Calculated properties

Q: What does AM05 give for NKN (Pmm2) (remark: doubtful)?
A: The direction-averaged hole mass m$_{h}$ (harmonic mean) is 1.573 m0.

Task: estimate the PBEsol result for YPdSb2 (P4/nmm).
Answer: θ$_{D}$^el 232.9 K

Q: What does PET-MAD-S 1.6 (machine-learned potential) give for Zn$_{4}$Te$_{2}$SSe (Cm)?
A: The average volume per atom is 24.7 Å³ per atom.

Q: What does HSE06 give for CrTeBr (R3m)?
A: The electron effective mass m* is 0.65 m0.

Q: What does PET-OMat-S (machine-learned potential) give for ditantalum boride (I4/mcm) (under uniaxial strain of +3% in the [100] direction)?
A: The E$_{strain}$ is 15.65 meV atom⁻¹ and the uniaxial stress σ (positive in tension) is 11.95 GPa.

Q: What does LDA give for ZrGa$_{3}$ (I4/mmm)?
A: The electronic density of states near the Fermi level (within about 0.2 eV) is 0.271 states/eV per atom and the average v$_{F}$ is 7.418 10⁵ m/s.

Task: estimate the vdW-DF-cx result for Ta$_{4}$N$_{5}$ (I4/m) (remark: doubtful: it includes the strain energy of another functional's geometry).
Answer: formation energy from the elements -1.51 eV atom⁻¹

Task: estimate the r2SCAN+rVV10 result for TiMo2S2Se4 (P3m1) (at 0.5 GPa).
Answer: isotropic shear modulus μ (Hill approximation) 33.91 GPa, Hill Young's modulus E$_{H}$ 82.60 GPa, elastic stiffness constant C$_{11}$ 155.7 GPa, elastic stiffness constant C$_{12}$ 18.42 GPa, elastic stiffness constant C$_{13}$ 25.30 GPa and elastic stiffness constant C$_{33}$ 48.75 GPa

Q: What does PBEsol give for Y2ScAlN4 (C2/m)?
A: The average volume per atom is 12.1 Å³ per atom.

Task: estimate the WC result for PbZnSeTe (P3m1).
Answer: direction-averaged hole mass m$_{h}$ (harmonic mean) 0.370 m0

Task: estimate the PBEsol result for LaLuCu$_{2}$Ni$_{2}$ (P$\bar{3}$m1).
Answer: formation energy from the elements -0.26 eV atom⁻¹

Q: What does rSCAN give for Ir$_{3}$Ag$_{4}$Cu (P2/m) (in the unit cell of Co$_{3}$Ag$_{4}$Cu)?
A: The calculated VBM–CBM gap is 0.00 eV.

Q: What does PBEsol+DMFT give for TiWAs (P$\bar{6}$2m)?
A: The largest long-lived d-shell local moment in the paramagnetic state is 0.056 Bohr magnetons, the largest equal-time local magnetic moment of any d shell is 1.578 Bohr magnetons and the mass enhancement m*/m is 1.057.

Task: estimate the HSE06 result for antifluorite magnesium methanide (biaxial ε$_{∥}$ = -1.5%, (001) plane).
Answer: calculated VBM–CBM gap 1.38 eV

Task: estimate the PBEsol result for HfNb$_{2}$P (Cmcm) (at 10 GPa).
Answer: average volume per atom 16.2 Å³ per atom

Task: estimate the PBEsol result for Nb$_{3}$Mo$_{13}$ (Amm2) (remark: without LO-TO splitting).
Answer: highest optical phonon frequency at Γ 279 cm-1

Q: What does LDA give for Hf$_{3}$TiCu$_{6}$ (Amm2) (in the unit cell of Hf$_{3}$TiPt$_{6}$)?
A: The net spin moment is 0.03 Bohr magnetons per atom.

Task: estimate the HSE06 result for AlB2-type TaB2 (P6/mmm) (+1.2% shear strain between [0001] and [11-20]).
Answer: electronic density of states near the Fermi level (within about 0.2 eV) 0.273 states/eV per atom and average v$_{F}$ 10.56 10⁵ m/s

Q: What does r2SCAN give for TiSeO (P3$_{1}$) (in the unit cell of GeSeO)?
A: The electron effective mass m* is 3.17 m0.

Task: estimate the HSE06 result for delafossite ScCuO$_{2}$ (R$\bar{3}$m) (biaxial ε$_{∥}$ = +4.5%, (11$\bar{2}$0) plane).
Answer: calculated minimum direct energy gap 3.751 eV, E$_{strain}$ 49.66 meV atom⁻¹ and average in-plane normal stress (+ tensile, − compressive) 13.23 GPa
Measurements on unstrained ScCuO2 (3-layer polytype, R-3m) find an optical gap of 3.88 eV (powder, UV-vis absorption spectra).

Task: estimate the MACE-MPA-0 (machine-learned potential) result for Ta5MoCo4 (P4/mmm).
Answer: softest optical mode frequency at q = 0 (negative if unstable) 35.99 cm-1

Q: What does PET-MAD-S 1.6 (machine-learned potential) give for La2Au6In (Fm-3m)?
A: The formation energy from the elements is -0.60 eV atom⁻¹.

Task: estimate the r2SCAN+rVV10 result for C$_{8}$H$_{32}$B$_{6}$CrO$_{2}$ (P2$_{1}$/c) (remark: not the ground state; without LO-TO splitting).
Answer: highest optical phonon frequency at Γ 3135 cm-1

Q: What does MACE-MPA-0 (machine-learned potential) give for Sr$_{5}$S$_{4}$Se (C2/m)?
A: The bulk modulus B is 46 GPa.

Task: estimate the N12-SX result for boron nitride (Fmm2) ([100]–[010] shear strain: +3%) (remark: doubtful: the k-points may have missed a band edge, or a crossing of bands).
Answer: calculated minimum direct energy gap 5.993 eV
Measurements on BN (hexagonal (h-BN), P63/mmc) find a smallest direct gap of 6.45 eV (film, doped, 300 K, photocurrent excitation spectroscopy).

Task: estimate the PBEsol result for cupric chromate (Cmcm) (under uniaxial strain of +0.8% in the [100] direction) (remark: doubtful: this method may have relaxed the cell to another structure than the given one).
Answer: average volume per atom 11.6 Å³ per atom

Q: What does r2SCAN give for MgCr$_{5}$O$_{8}$ (F$\bar{4}$3m)?
A: The net spin moment is 1.14 Bohr magnetons per atom.

Task: estimate the r2SCAN result for Mo$_{3}$CAs (Cmcm) (biaxial ε$_{∥}$ = +0.5%, (001) plane).
Answer: average volume per atom 13.7 Å³ per atom

Task: estimate the vdW-DF2 result for V$_{3}$In (P4/mmm).
Answer: bulk modulus B 117 GPa

Q: What does optB86b-vdW give for ScTiPt (P$\bar{6}$2m)?
A: The electronic density of states near the Fermi level (within about 0.2 eV) is 0.776 states/eV per atom.

Q: What does PBEsol give for KClF$_{6}$ (R$\bar{3}$m)?
A: The calculated VBM–CBM gap is 3.17 eV.

Task: estimate the r2SCAN result for Mg$_{2}$Hg$_{2}$STe$_{3}$ (R3m).
Answer: formation energy from the elements -0.63 eV atom⁻¹